Calculated properties

formula  symmetry  case  theory  remark  electron-phonon resistivity at 300 K [μΩ cm]  expt.
rhombohedral BaCaPtGa  R3m  -  r2SCAN  -  59.4  -
Mo3Si4  I4/mmm  -  PBEsol  -  37.4  -
orthorhombic TiMo2Al  Ama2  -  PBEsol  -  114.4  -
B2 ruthenium monoaluminide  Pm-3m  -1.5% uniaxial strain along [111]  PBEsol  -  6.5  unstrained RuAl (Pm-3m): resistivity = 14.3 μΩ cm (polycrystal, 300 K, van der Pauw)
RuRh3Ga4  P4/mmm  -  r2SCAN  -  10.1  -
rhombohedral Pt5Ag3  R-3m  on the lattice of Pt5Pd3  PBEsol  -  6.1  -
L10 PtPd  P4/mmm  -  r2SCAN  -  9.6  -
rhombohedral Ti3Mo4  R3m  -  r2SCAN  -  43.6  -
hexagonal Mg4IrPtSi2  P-6m2  on the lattice of Mg4IrPtAl2  r2SCAN  -  10.3  -
Pd3Cu  I4/mmm  -  PBEsol  -  14.0  -
tetragonal WMoPd4  P4/mmm  -  PBEsol  doubtful  11.2  -
trigonal ZrVInC  P-3m1  -  r2SCAN  -  46.5  -
cubic Cu3Pt  Pm-3m  -  PBEsol  -  3.4  resistivity = 2.7 μΩ cm (298 K, ordered, phonon part only)
ZrCuSn  P63mc  -  r2SCAN  -  44.5  -
tetragonal ZnPtPd2  P4/mmm  -  r2SCAN  -  13.8  -
hexagonal TaRh3  P6_3/mmc  -  PBEsol  -  10.6  -
tetragonal Y2HfGa5  I4mm  -  PBEsol  -  47.0  -
Ca3InO  Pm-3m  -  r2SCAN  doubtful: two programs disagree under PBEsol  74.1  -
cubic W6GeSi  Pm-3  -  r2SCAN  -  16.0  -
trigonal ScZrSnC  P-3m1  -  PBEsol  doubtful  27.5  -
orthorhombic Mo2SiGe  Amm2  -  r2SCAN  -  26.9  -
tetragonal Mo2Al3  P4/m  -  r2SCAN  -  39.8  -
Zr3Ti3Ga2P  P-62m  -  PBEsol  -  42.7  -
orthorhombic CaNiAu  Imma  -  r2SCAN  -  17.6  -